DFT results

formula, functional, a-axis lattice constant [Å], expt.
zincochromite (zinc chromite), PBE+D3, 8.330, "a = 8.33 Å (295 K, powder X-ray diffraction)"